Calculations on the Al3Ga2AsSb4 (11-20) surface (space group R3m, #160) (4.3 Å thick film) with PBEsol+D3 yield an E_vac − E_VBM of 4.99 eV.
Calculations on the (11-20) surface of CaCd2As2 (space group P-3m1) (8.7 Å film) with GGA-PBE yield an E_vac − E_VBM of 4.20 eV.
Calculations on a neutral Se-on-S antisite defect (site 1 of 3) in a sheet of ordered SnS1.5Se0.5 (calculated in a cell of 36 atoms) with r2SCAN meta-GGA yield an E_vac − E_VBM of 6.50 eV.
With rev-vdW-DF2, we obtain for a 2D form of WO2F2 (tungsten dioxydifluoride) (space group Pmc21, #26) (1 monolayer) an E_vac − E_VBM of 9.03 eV.
With HSE06 hybrid DFT, we obtain for the (11-20) surface of Sn2GeSi (space group R3m) (8.6 Å film, hydrogen-capped) an E_vac − E_VBM of 4.88 eV.
With DFT-LDA, we obtain for a 2D form of GeBiSbSe4 (space group R3m, #160) (1 monolayer) (remark: doubtful) an E_vac − E_VBM of 4.89 eV.
Calculations on the GeCSi6 (010) surface (space group Cm, #8) (7.3 Å thick film) with r2SCAN meta-GGA yield an E_vac − E_VBM of 5.05 eV.
With HSEsol, we obtain for a sheet of MoAsBr (remark: doubtful) an E_vac − E_VBM of 6.49 eV.
Calculations on the 3C-gallium monophosphide (110) surface (11.7 Å thick film) with HSE06@PBE yield an E_vac − E_VBM of 5.76 eV. When it is measured, the ionisation energy is 6.01 eV ((110) face).
Calculations on the Al2GaAs3 (010) surface (space group Imm2, #44) (6.0 Å thick film) with HSE06@PBE yield an E_vac − E_VBM of 5.54 eV.
With AM05, we obtain for the Ga2InSbAs2 (11-20) surface (space group P3m1, #156) (10.7 Å thick film) an E_vac − E_VBM of 4.68 eV.
With r2SCAN meta-GGA, we obtain for a 2D form of 3R-moly disulfide (number of layers: 5) (remark: doubtful) an E_vac − E_VBM of 5.47 eV. In experiments on MoS2 (2H monolayer, P63/mmc), the ionisation energy is 6.02 eV (monolayer, UPS).
Calculations on the ordered HgS0.5Se0.5 (010) surface (space group Cm, #8) (10.6 Å thick film) with GGA-PBEsol yield an E_vac − E_VBM of 5.46 eV.
With GGA-PBE, we obtain for a thin film exposing the (010) face of Al2InP3 (thickness ≈ 12 Å, indexed as {110} in the underlying cubic cell, N substituted for the outermost P) an E_vac − E_VBM of 4.80 eV.
Calculations on a sheet of HfO2 (space group P-3m1) (2 layers) with DFT-LDA yield an E_vac − E_VBM of 8.19 eV.
With GGA-PBE, we obtain for the (001) surface of Ge2Si3 (space group C2/m) (5.4 Å film, hydrogen-capped) an E_vac − E_VBM of 5.27 eV.
Calculations on the AlGa2PAs2 (11-20) surface (space group P3m1, #156) (4.0 Å thick film) with GGA-PBEsol yield an E_vac − E_VBM of 5.47 eV.
With GGA-PBEsol, we obtain for a thin film exposing the (100) face of Mg3H2Cl4 (film thickness ~7 Å, plane indexed on the ordered lattice) an E_vac − E_VBM of 7.36 eV.
With GGA-PBE, we obtain for the (010) surface of Ta2O5 (ditantalum pentoxide) (space group Cmmm, #65) (13.1 Å thick film) an E_vac − E_VBM of 5.60 eV.
With WC, we obtain for a 2D form of Ga6Se3Te2S (remark: doubtful) an E_vac − E_VBM of 5.69 eV.
Calculations on the (11-20) surface of TlBiS2 (thallium bismuth disulfide) (space group R-3m, #166) (4.1 Å thick film) with GGA-PBEsol yield an E_vac − E_VBM of 5.00 eV.
Calculations on the ZB gallium monoarsenide (110) surface (6.0 Å thick film) with PBEsol+D3(BJ) yield an E_vac − E_VBM of 5.01 eV. In experiments on it, the ionisation energy is 5.56 eV ((110) face).
Calculations on the GeBi2S2Te2 (10-11) surface (space group R-3m, #166) (10.6 Å thick film) with GGA-PBE yield an E_vac − E_VBM of 4.68 eV.
With HSE06+D3(BJ), we obtain for a 2D form of InS (indium(II) sulfide) an E_vac − E_VBM of 6.86 eV.
With r2SCAN+D3(BJ), we obtain for a 2D form of ordered GaSe0.75S0.25 (space group Cm, #8) (number of layers: 4) (remark: doubtful) an E_vac − E_VBM of 5.40 eV.
Calculations on the AlGa2As3 (010) surface (space group Cm, #8) (12.1 Å thick film) with GGA-PBEsol yield an E_vac − E_VBM of 5.06 eV.
With r2SCAN meta-GGA, we obtain for the B3 aluminium arsenide (110) surface (16.1 Å thick film) an E_vac − E_VBM of 5.61 eV. In experiments on AlAs (F-43m), the ionisation energy is 6 eV.
With WC, we obtain for the (110) surface of LiGaS2 (lithium gallium disulfide) (space group I-42d, #122) (10.0 Å thick film) an E_vac − E_VBM of 6.30 eV.
Calculations on the (100) surface of Pb2Be2MgS5 (space group C2/m) (12.9 Å film) with r2SCAN meta-GGA yield an E_vac − E_VBM of 5.59 eV.
Calculations on a 2D form of MgCl2 (anhydrous magnesium chloride) with GGA-PBEsol yield an E_vac − E_VBM of 8.21 eV.
With PBE+D3(BJ), we obtain for the ordered GaP0.5Sb0.5 (100) surface (space group Pmn21, #31) (6.2 Å thick film) an E_vac − E_VBM of 5.22 eV.
With r2SCAN meta-GGA, we obtain for a 2D form of ordered GeS0.5Se0.5 an E_vac − E_VBM of 4.41 eV.